Sr4HgPb2 (R-3m) by r2SCAN (remark: doubtful) -> CBM effective mass 0.40 m_e
ZnSe (Fm-3m) by PBEsol -> density of states within about 0.2 eV of the Fermi energy 0.350 states/eV per atom, average electron speed at the Fermi level 4.905 10⁵ m/s
Hf5MoIr4 (P4/mmm) by PBEsol -> bulk modulus K 212 GPa
B20 CoGe by PET-OMat-S (machine-learned potential) -> average volume per atom 12.5 Å3/atom
TiCoCuAl (F-43m) by revTPSS -> average volume per atom 12.6 Å3/atom
corundum-type In2O3, -3% uniaxial strain along [1-100] by HSE06 -> lattice parameter a 5.393 Å, length of lattice vector c 14.73 Å, mass per unit volume 7.303 g/cm3, mean nearest-neighbour distance 2.112 Å, shortest center-to-vertex distance in the In coordination polyhedron 2.112 Å, distance from indium to the furthest atom in its first coordination sphere 2.270 Å [measured: unstrained In2O3 (R-3c): a = 5.483, c = 14.493 Å (powder XRD); unstrained In2O3 (α, corundum, R-3c): density = 7.3115 g/cm³]
PtZn7 (Fm-3m), +0.5% biaxial strain in the (110) plane by PBEsol (remark: doubtful: the k-mesh, or the interpolation on it, may be too coarse) -> average volume per atom 13.9 Å3/atom
Ta2VSiC4 (P3m1) by PET-OMAD-S (machine-learned potential) (remark: without LO-TO splitting) -> highest-frequency Γ mode without LO–TO splitting 721 1/cm
Mg2Pt2Si3 (C2/m) by BLYP (remark: doubtful: it includes the strain energy of another functional's geometry) -> E_form -0.40 eV per atom
SrCu6As2 (P4/mmm) by PBEsol -> density of states within about 0.2 eV of the Fermi energy 0.308 states/eV per atom
wurtzite CdO, +2% uniaxial strain along [11-20] by AM05 -> average volume per atom 16.4 Å3/atom [measured: unstrained CdO (Fm-3m): volume = 12.95 Å³/atom (diffraction)]
Be2Si2SbAs3 (C2) by PBEsol -> calculated min. direct gap 0.663 eV
KBaI2Br (Pmmm), at 1.5 GPa, started as P21/m by PBEsol -> average volume per atom 37.7 Å3/atom
Rb2SrZn2S4 (C2/m) by PET-MAD-S 1.6 (machine-learned potential) (remark: without LO-TO splitting) -> highest-frequency Γ mode without LO–TO splitting 319 1/cm
Zn6TeS5 (P31m) by PBEsol -> bulk modulus K 72 GPa
MgTaO2 (C2/m) by vdW-DF-C09 -> density of states within about 0.2 eV of the Fermi energy 0.211 states/eV per atom, average electron speed at the Fermi level 6.824 10⁵ m/s